Calculated properties

1. TiO2-II (Pbcn): r²SCANh calculated direct gap E_g,dir 3.965 eV [experimental value: TiO2 (anatase, I41/amd): smallest direct gap = 3.5 eV]
2. wurtzite zinc telluride, at 4 gigapascals: GW (G0W0 from PBE) calculated direct gap E_g,dir 2.508 eV [experimental value: ZnTe (P63mc): band gap = 2.3 eV (nanostructure, micro-photoluminescence of single nanowires at room temperature)]
3. titanium oxyfluoride (P4/mmm): HSE06 hybrid DFT calculated direct gap E_g,dir 3.800 eV
4. ScAlO3 (Cm), -1.6% uniaxial strain along [100]: HSE06 hybrid DFT calculated direct gap E_g,dir 4.978 eV
5. SrPbBr4 (P4/nmm): GW (G0W0 from PBE) calculated direct gap E_g,dir 4.101 eV
6. GaAlN2 (R3m), +3% biaxial (0001) strain at constant perpendicular cell length: DFT (PBE) calculated direct gap E_g,dir 2.108 eV
7. BaZn2P2 (P-3m1): HSEsol calculated direct gap E_g,dir 1.632 eV
8. SnGeSi2O8 (Cmm2), -3% biaxial (001) strain at constant perpendicular cell length: DFT (PBE) calculated direct gap E_g,dir 2.463 eV